Computed values

non-SCC DFTB (tight binding) run on SiC (P6̄m2, #187) (remark: doubtful: the cell is unstable against strain in DFT) finished: modulus of rigidity (Hill average) = 181.5 GPa, modulus of elasticity (Hill average) = 483.6 GPa, ν_H = 0.332, polycrystalline longitudinal sound velocity = 15.88 km/s, transverse sound velocity v_t of the polycrystalline aggregate = 7.963 km/s, Debye temperature Θ_D from the average sound velocity = 1174 K; vs expt.: SiC (3C, F-43m): Debye temperature 1200 K (300 K); SiC (6H, P63mc): Poisson's ratio 0.17; SiC (hexagonal (α), P63mc): shear modulus 168.3 GPa (293 K); SiC (phase not stated): Young's modulus 410 GPa (ceramic, sintered), longitudinal speed of sound 11400 m/s, transverse speed of sound 7.8 km/s (ceramic, armour-grade tile, density 3.154 g/cm3, ultrasonic)
PBE+D3(BJ) run on ZrS2 (P-3m1) finished: modulus of rigidity (Hill average) = 28.05 GPa, modulus of elasticity (Hill average) = 68.14 GPa, elastic stiffness constant C11 = 137.3 GPa, elastic stiffness constant C12 = 26.81 GPa, elastic stiffness constant C13 = 9.12 GPa
PBE run on In₄PN₃ (P4̄3m, #215) (remark: doubtful) finished: modulus of rigidity (Hill average) = 35.48 GPa, modulus of elasticity (Hill average) = 95.01 GPa, elastic stiffness constant C11 = 127.7 GPa, elastic stiffness constant C12 = 83.74 GPa, elastic stiffness constant C44 = 48.91 GPa, ν_H = 0.339
LDA run on SnS (Fm3̄m, #225), with the lattice vectors of PbS finished: modulus of rigidity (Hill average) = 31.72 GPa, modulus of elasticity (Hill average) = 77.81 GPa, elastic stiffness constant C11 = 118.4 GPa, elastic stiffness constant C12 = 11.98 GPa, elastic stiffness constant C44 = 22.14 GPa, ν_H = 0.227; vs expt.: unstrained SnS (Pnma): shear modulus 23.11 GPa (polycrystal, 97% dense, ultrasonic speeds), Young's modulus 39.6 GPa (ultrasonic pulse echo), Poisson's ratio 0.37 (ultrasonic pulse echo)
PBEsol run on inverse perovskite Ba3PbO (Pm-3m) (remark: doubtful) finished: modulus of rigidity (Hill average) = 25.59 GPa, modulus of elasticity (Hill average) = 63.30 GPa, elastic stiffness constant C11 = 73.73 GPa, elastic stiffness constant C12 = 23.23 GPa, elastic stiffness constant C44 = 25.82 GPa, ν_H = 0.237
MACE-MPA-0 (machine-learned potential) run on Mg₅S₄Se (Cm, #8) finished: modulus of rigidity (Hill average) = 18.55 GPa, modulus of elasticity (Hill average) = 49.96 GPa, ν_H = 0.347, polycrystalline longitudinal sound velocity = 5.902 km/s, transverse sound velocity v_t of the polycrystalline aggregate = 2.858 km/s, Debye temperature Θ_D from the average sound velocity = 331.4 K
r2SCAN run on GaIn₂ScO₆ (P6̄m2, #187) finished: modulus of rigidity (Hill average) = 71.66 GPa, modulus of elasticity (Hill average) = 190.1 GPa, elastic stiffness constant C11 = 280.4 GPa, elastic stiffness constant C12 = 167.6 GPa, elastic stiffness constant C13 = 118.8 GPa
MACE-MPA-0 (machine-learned potential) run on GaInCu₂O₄ (P3̄m1, #164) finished: modulus of rigidity (Hill average) = 43.82 GPa, modulus of elasticity (Hill average) = 118.1 GPa, elastic stiffness constant C11 = 176.9 GPa, elastic stiffness constant C12 = 83.62 GPa, elastic stiffness constant C13 = 87.25 GPa, elastic stiffness constant C33 = 336.9 GPa
SevenNet-l3i5 (machine-learned potential) run on PtCo₃GeSi₃ (R3, #146) finished: modulus of rigidity (Hill average) = 45.48 GPa, modulus of elasticity (Hill average) = 127.1 GPa, elastic stiffness constant C11 = 270.8 GPa, elastic stiffness constant C12 = 169.5 GPa, elastic stiffness constant C13 = 172.9 GPa, elastic stiffness constant C33 = 293.1 GPa
MACE-MPA-0 (machine-learned potential) run on Ti4AlN5 (R-3m) finished: modulus of rigidity (Hill average) = 148.8 GPa, modulus of elasticity (Hill average) = 369.6 GPa, elastic stiffness constant C11 = 413.7 GPa, elastic stiffness constant C12 = 136.1 GPa, elastic stiffness constant C13 = 144.8 GPa, elastic stiffness constant C33 = 471.9 GPa
SevenNet-0 (machine-learned potential) run on Ir₂NbHfO₈ (C2/m, #12) finished: modulus of rigidity (Hill average) = 62.76 GPa, modulus of elasticity (Hill average) = 170.9 GPa
PBE run on cubic SnSrO₃ finished: modulus of rigidity (Hill average) = 87.72 GPa, modulus of elasticity (Hill average) = 218.2 GPa, elastic stiffness constant C11 = 275.3 GPa, elastic stiffness constant C12 = 75.19 GPa, elastic stiffness constant C44 = 80.34 GPa
SevenNet-0 (machine-learned potential) run on CdBe₄S₅ (I4̄m2, #119) finished: modulus of rigidity (Hill average) = 31.61 GPa, modulus of elasticity (Hill average) = 83.80 GPa, elastic stiffness constant C11 = 139.3 GPa, elastic stiffness constant C12 = 36.21 GPa, elastic stiffness constant C13 = 62.38 GPa, elastic stiffness constant C33 = 119.8 GPa
PET-OMat-S (machine-learned potential) run on FeSi-type RuSi finished: modulus of rigidity (Hill average) = 86.82 GPa, modulus of elasticity (Hill average) = 226.3 GPa, elastic stiffness constant C11 = 260.1 GPa, elastic stiffness constant C12 = 157.4 GPa, elastic stiffness constant C44 = 123.4 GPa, ν_H = 0.303
MACE-MPA-0 (machine-learned potential) run on K₃PCl₆ (Fm3̄m, #225) finished: modulus of rigidity (Hill average) = 4.78 GPa, modulus of elasticity (Hill average) = 13.13 GPa, elastic stiffness constant C11 = 38.77 GPa, elastic stiffness constant C12 = 6.22 GPa, elastic stiffness constant C44 = 1.41 GPa, ν_H = 0.372
GFN1-xTB (tight binding) run on CGeSi₁₄ (P4̄2m, #111) finished: modulus of rigidity (Hill average) = 49.43 GPa, modulus of elasticity (Hill average) = 126.2 GPa, elastic stiffness constant C11 = 143.1 GPa, elastic stiffness constant C12 = 70.49 GPa, elastic stiffness constant C13 = 70.57 GPa, elastic stiffness constant C33 = 139.8 GPa